Computed values

| crystal | symmetry | case | experiment | functional | remark | result |
|---|---|---|---|---|---|---|
| rhombohedral Mo1 O12 Y6 | R-3, #148 | La_Y, doped with 8.33% lanthanum | - | hybrid DFT (HSE06) | - | computed widest gap near the Fermi level 3.742 eV; computed gap between filled and empty levels 3.742 eV |
| trigonal Al3 Ga1 N4 | P3m1, #156 | neutral V_Al (site 3 of 3), 32 atoms/cell | - | DFT (r2SCAN) | - | mean outward shift of the defect site's first shell of neighbours 0.221 Å; largest shift of a host atom 0.269 Å |
| In2GaAlTe4 | C2 | - | - | DFT (r2SCAN) | - | mean electron mass 0.33 m_e |
| (110)-oriented monoclinic Pb3 Se2 Te1 surface | P2/m, #10 | film thickness 3.8 Å | - | HSEsol | - | ionization energy 4.61 eV |
| Mo2S3Se | Pmc21 | neutral Cu interstitial, 24-atom cell | Mo2S3Se (alloy, P63/mmc): optical gap 1.79 eV (1 layer, photoluminescence) | HSE06+D3(BJ) | - | computed widest gap near the Fermi level 1.001 eV; computed gap between filled and empty levels 0.000 eV |
| trigonal Cd2 Hg1 Se2 Te1 | P3m1, #156 | - | - | OFR2 | doubtful: it includes the strain energy of another functional's geometry | energy of formation -0.46 eV/atom |
| tetragonal Cu1 Mg4 O5 | I4/mmm, #139 | Au_Cu, on 1 of 5 sublattice sites | - | MACE-MPA-0 (machine-learned potential) | - | substitution energy 2.26 eV |
| In2Ga5P3Sb4 | R3m | Ge substituting for Sb (site 1 of 4), 8.33% Ge | - | DFT (LDA) | - | computed gap between filled and empty levels 0.000 eV |
| thortveitite-type indium germanate | C2/m, #12 | Be_In, on 1 of 6 sublattice sites | - | r2SCAN+rVV10 | - | substitution energy 1.52 eV |
| In2AlAs3 | C2 | (100) surface, 18.9 Å film | - | PET-OMat-S+D3(BJ) (machine-learned potential) | - | surface energy 0.78 J/m2 |
| tetragonal Ca4 Ge4 In1 Sn1 | P4/m, #83 | - | - | hybrid DFT (HSE06) | - | density of states within about 0.4 eV of the Fermi level 0.311 states/eV per atom |
| plumboselite (Pb3SeO5) | Cmc21 | sheet, 2 layers | - | r2SCAN+rVV10 | - | mean distance to the nearest neighbour 1.998 Å; height between the outermost atoms 10.46 Å; mean spacing of the layers 5.371 Å |
| full-Heusler DyPd2Pb | - | - | a = 6.76 Å (powder X-ray diffraction) | DFT (PBEsol) | - | lattice constant a 6.784 Å; density 12.39 g/cm³; mean distance to the nearest neighbour 2.937 Å; mean distance from Pb to its 8 nearest neighbours 2.937 Å |
| Co4Pd3Ni3 | P3m1 | In substituting for Pd (site 1 of 3), 16.7% In | - | DFT (PBEsol) | - | density of states within about 0.4 eV of the Fermi level 1.132 states/eV per atom; spin polarisation near the Fermi level -61.42 %; net spin moment of the cell 19.13 μB; largest spin moment on one atom 1.916 μB |
| (100)-oriented orthorhombic Mg8 Pd2 Sn3 surface | Cmmm, #65 | film thickness 13.0 Å | - | r2SCAN+rVV10 | - | work function 3.95 eV |
| PdAu9Ag2 | P4/mmm | neutral Ag vacancy, 24-atom cell, from the pure elements | - | vdW-DF2 | doubtful: it includes the strain energy of another functional's geometry | defect formation energy -0.68 eV |